Calculated properties

[PET-OMAD-S (machine-learned potential)] Al3PSb2 (space group I-4m2, tetragonal): shear modulus (Hill average) = 31.33 GPa, Young's modulus (Hill average) = 80.08 GPa, elastic constant C11 = 109.7 GPa, elastic constant C12 = 26.82 GPa, elastic constant C13 = 45.15 GPa, elastic constant C33 = 87.92 GPa
[PET-MAD-S 1.6 (machine-learned potential)] NbTaMo2 (space group Fm-3m, cubic): shear modulus (Hill average) = 73.48 GPa, Young's modulus (Hill average) = 191.2 GPa, elastic constant C11 = 275.1 GPa, elastic constant C12 = 102.8 GPa, elastic constant C44 = 66.08 GPa, Poisson's ratio (Hill average) = 0.301
[PBEsol] cubic Li2S: shear modulus (Hill average) = 33.69 GPa, Young's modulus (Hill average) = 80.01 GPa, elastic constant C11 = 86.42 GPa, elastic constant C12 = 20.79 GPa, elastic constant C44 = 34.29 GPa, Poisson's ratio (Hill average) = 0.188
[PET-OMAD-S (machine-learned potential)] CaAuAs (space group F-43m): shear modulus (Hill average) = 15.77 GPa, Young's modulus (Hill average) = 43.88 GPa, elastic constant C11 = 88.28 GPa, elastic constant C12 = 57.20 GPa, elastic constant C44 = 15.92 GPa, Poisson's ratio (Hill average) = 0.392
[SevenNet-l3i5 (machine-learned potential)] RhPtNiAl3 (space group P4mm, tetragonal): shear modulus (Hill average) = 29.69 GPa, Young's modulus (Hill average) = 84.51 GPa, elastic constant C11 = 196.4 GPa, elastic constant C12 = 182.1 GPa, elastic constant C13 = 176.3 GPa, elastic constant C33 = 190.3 GPa
[PET-OMAD-S (machine-learned potential)] calcite-type ScBO3 (space group R-3c, rhombohedral): shear modulus (Hill average) = 77.18 GPa, Young's modulus (Hill average) = 200.6 GPa, elastic constant C11 = 328.0 GPa, elastic constant C12 = 130.6 GPa, elastic constant C13 = 110.2 GPa, elastic constant C33 = 196.8 GPa
[PBEsol] CuAu-ordered GaAlN2: shear modulus (Hill average) = 111.5 GPa, Young's modulus (Hill average) = 280.8 GPa, elastic constant C11 = 381.9 GPa, elastic constant C12 = 51.10 GPa, elastic constant C13 = 152.0 GPa
[PBEsol] MgZnO2 (space group R3m, rhombohedral): shear modulus (Hill average) = 41.97 GPa, Young's modulus (Hill average) = 113.9 GPa, elastic constant C11 = 213.1 GPa, elastic constant C12 = 105.0 GPa, elastic constant C13 = 84.59 GPa
[PET-OMAD-S (machine-learned potential)] LaGa2 (space group P6/mmm): shear modulus (Hill average) = 39.58 GPa, Young's modulus (Hill average) = 99.10 GPa, elastic constant C11 = 139.1 GPa, elastic constant C12 = 44.86 GPa, elastic constant C13 = 45.30 GPa, elastic constant C33 = 75.71 GPa
[PET-OMAD-S (machine-learned potential)] zinc-blende AlAs (space group F-43m): shear modulus (Hill average) = 36.44 GPa, Young's modulus (Hill average) = 92.64 GPa, elastic constant C11 = 99.76 GPa, elastic constant C12 = 51.32 GPa, elastic constant C44 = 47.92 GPa, Poisson's ratio (Hill average) = 0.271 [measured: shear modulus 42.4 GPa, Young's modulus 116 GPa, C11 120.5 GPa (cubic, 298 K), C12 57.2 GPa (zinc blende, 300 K), C44 59.5 GPa (zinc blende, 300 K), Poisson's ratio 0.27]
[PBEsol] WNbMo2 (space group Fm-3m, cubic): shear modulus (Hill average) = 119.1 GPa, Young's modulus (Hill average) = 311.1 GPa, elastic constant C11 = 477.7 GPa, elastic constant C12 = 162.0 GPa, elastic constant C44 = 98.54 GPa, Drude plasma energy (mean over directions) = 7.724 eV
[PBEsol] InP: shear modulus (Hill average) = 32.04 GPa, Young's modulus (Hill average) = 82.82 GPa, elastic constant C11 = 94.31 GPa, elastic constant C12 = 52.59 GPa, elastic constant C44 = 42.72 GPa [measured: shear modulus 34.3 GPa (isotropic average of measured elastic constants), Young's modulus 86 GPa, C11 102.2 GPa (zinc blende, 300 K), C12 57.6 GPa (cubic ZnS structure), C44 46 GPa]
[PET-MAD-S 1.6 (machine-learned potential)] NbMoN2 (space group Imm2, orthorhombic): shear modulus (Hill average) = 146.9 GPa, Young's modulus (Hill average) = 364.1 GPa, Poisson's ratio (Hill average) = 0.239, longitudinal speed of sound in a polycrystal = 7.049 km/s, transverse speed of sound in a polycrystal = 4.127 km/s, elastic Debye temperature = 623.4 K
[PBEsol] SnOS (space group P2_13, cubic): shear modulus (Hill average) = 19.16 GPa, Young's modulus (Hill average) = 54.28 GPa, elastic constant C11 = 134.3 GPa, elastic constant C12 = 95.37 GPa, elastic constant C44 = 18.97 GPa
[PBEsol] K3NaH4 (space group Pm-3m, cubic): shear modulus (Hill average) = 12.37 GPa, Young's modulus (Hill average) = 29.68 GPa, highest zone-centre vibration of the computed cell = 712.1 cm⁻¹, Poisson's ratio (Hill average) = 0.200, longitudinal speed of sound in a polycrystal = 4.713 km/s, transverse speed of sound in a polycrystal = 2.887 km/s
[PBEsol] ilmenite-type MgGeO3 (space group R-3, rhombohedral): shear modulus (Hill average) = 99.78 GPa, Young's modulus (Hill average) = 252.2 GPa, elastic constant C11 = 357.0 GPa, elastic constant C12 = 138.1 GPa, elastic constant C13 = 84.36 GPa, elastic constant C33 = 291.7 GPa
[PET-MAD-S 1.6 (machine-learned potential)] MgGeN2 (space group P3m1, trigonal): shear modulus (Hill average) = 83.83 GPa, Young's modulus (Hill average) = 208.8 GPa, elastic constant C11 = 261.8 GPa, elastic constant C12 = 90.08 GPa, elastic constant C13 = 54.36 GPa, elastic constant C33 = 310.0 GPa
[PBEsol] ZnTe: shear modulus (Hill average) = 24.15 GPa, Young's modulus (Hill average) = 62.76 GPa, elastic constant C11 = 72.96 GPa, elastic constant C12 = 41.62 GPa, elastic constant C44 = 32.29 GPa [measured: shear modulus 23 GPa (polycrystal, 298 K), Young's modulus 61.1 GPa, C11 71.1 GPa (298 K), C12 40.9 GPa (cubic), C44 30.8 GPa (cubic)]
[PBEsol] half-Heusler ZrNiSn (space group F-43m, cubic): shear modulus (Hill average) = 79.61 GPa, Young's modulus (Hill average) = 199.5 GPa, elastic constant C11 = 258.1 GPa, elastic constant C12 = 72.99 GPa, elastic constant C44 = 71.96 GPa, highest zone-centre vibration of the computed cell = 233.2 cm⁻¹ [measured: shear modulus 85 GPa (half-Heusler, isotropic polycrystal, printed as c44, RUS), Young's modulus 214 GPa (half-Heusler, polycrystal, RUS)]
[PBEsol] zincblende BP (space group F-43m, cubic): shear modulus (Hill average) = 164.1 GPa, Young's modulus (Hill average) = 372.1 GPa, elastic constant C11 = 346.7 GPa, elastic constant C12 = 80.93 GPa, elastic constant C44 = 188.9 GPa [measured: shear modulus 136 GPa, Young's modulus 324 GPa, C11 315 GPa (zincblende), C12 83 GPa (single crystal, picosecond interferometry at room temperature), C44 160 GPa (293 K)]
[PET-OMat-S (machine-learned potential)] VFeP (space group F-43m, cubic): shear modulus (Hill average) = 121.4 GPa, Young's modulus (Hill average) = 304.2 GPa, elastic constant C11 = 357.4 GPa, elastic constant C12 = 129.4 GPa, elastic constant C44 = 126.6 GPa, Poisson's ratio (Hill average) = 0.253
[EAM (force field)] Mo3Ag (space group Pm-3m, cubic): shear modulus (Hill average) = 47.52 GPa, Young's modulus (Hill average) = 129.2 GPa, elastic constant C11 = 190.1 GPa, elastic constant C12 = 135.3 GPa, elastic constant C44 = 68.73 GPa, Poisson's ratio (Hill average) = 0.360
[MACE-MPA-0 (machine-learned potential)] WVC2 (space group P-3m1): shear modulus (Hill average) = 212.3 GPa, Young's modulus (Hill average) = 547.1 GPa, elastic constant C11 = 694.8 GPa, elastic constant C12 = 303.8 GPa, elastic constant C13 = 272.8 GPa, elastic constant C33 = 792.6 GPa
[PBEsol] ferroelectric LiTaO3 (space group R3c, rhombohedral): shear modulus (Hill average) = 91.42 GPa, Young's modulus (Hill average) = 222.4 GPa, elastic constant C11 = 234.8 GPa, elastic constant C12 = 50.46 GPa, elastic constant C13 = 85.27 GPa [measured: shear modulus 92.02 GPa (trigonal, 298 K, Hill average of measured adiabatic single-crystal elastic constants), Young's modulus 200 GPa (approximate value), C11 233 GPa (296 K, ultrasonic velocities), C12 47 GPa (single crystal, 298 K), C13 80 GPa (single crystal, 298 K, constant field)]